Computed values

r²SCAN gives K3Mn5Al2Ge2O18 (P1) a calculated band gap of 0.79 eV.
r²SCAN predicts that Ag₂GaBO₄ (P1̄, No. 2) has a calculated band gap of 1.10 eV.
r2SCAN+D4 predicts that CdC₂Br₂ (P3̄m1, No. 164) has a calculated band gap of 0.00 eV.
r2SCAN+U+rVV10 predicts that MnSnVO₆ (Pca2₁, No. 29) has a calculated band gap of 0.37 eV.
HSE predicts that La₆Mg₅Ti₅O₂₄ (P1̄, No. 2) has a calculated band gap of 4.10 eV.
r²SCAN gives Sc₂SnO₅ (Pbcn, No. 60) (no spin) a calculated band gap of 3.99 eV.
HSE06+D3 predicts that Ag₂RhSiSe₅ (C2/m, No. 12) has a calculated band gap of 1.39 eV.
r2SCAN+rVV10 gives NaScGeS₄ (C2/m, No. 12) a calculated band gap of 2.13 eV.
r2SCAN+rVV10 predicts that Hf₄S₅ (Pca2₁, No. 29) has a calculated band gap of 0.00 eV.
GW (G0W0@r2SCAN) gives CuGe₁₂Si₁₆P₃ (P1, No. 1) a calculated band gap of 0.62 eV.
r2SCAN+U predicts that Sr₂MnTc₃O₉ (Pnma, No. 62) has a calculated band gap of 1.10 eV.
r2SCANh gives tetragonal PbTiO3 (P4mm) a calculated band gap of 2.91 eV.
r²SCAN gives barium aluminum niobate (Fm3̄m, No. 225) a calculated band gap of 3.48 eV.
r²SCAN predicts that Rh₄CdZn₄ (I4mm, No. 107) has a calculated band gap of 0.00 eV.
HSE gives 2H-silver aluminate a calculated band gap of 2.85 eV. When AgAlO2 (Pna21) is measured, the band gap is 2.8 eV (powder).
r2SCAN+rVV10 gives Y₂Co₂Se₅ (Cm, No. 8) a calculated band gap of 0.95 eV.
r2SCAN+U predicts that LiCo3Fe7GeO16 (R3m) has a calculated band gap of 1.00 eV.
r2SCAN+U predicts that MnFe6In4SnO18 (P312) has a calculated band gap of 1.23 eV.
HSEsol predicts that BaMg₂P₂ (Pnma, No. 62) has a calculated band gap of 1.77 eV.
r²SCAN gives ReIrAl₄ (Cmmm, No. 65) a calculated band gap of 0.00 eV.
r²SCAN gives PdCuC (P3m1, No. 156) a calculated band gap of 0.00 eV.
r2SCAN+U predicts that CaNiScO₄ (P2₁/c, No. 14) has a calculated band gap of 0.78 eV.
HSE gives AlV₂B₂O₈ (P2₁/c, No. 14) a calculated band gap of 2.19 eV.
r²SCAN predicts that Nd₂Tb₄O₈(O₂) (C2/m, No. 12) (remark: 4f levels left out) has a calculated band gap of 4.15 eV.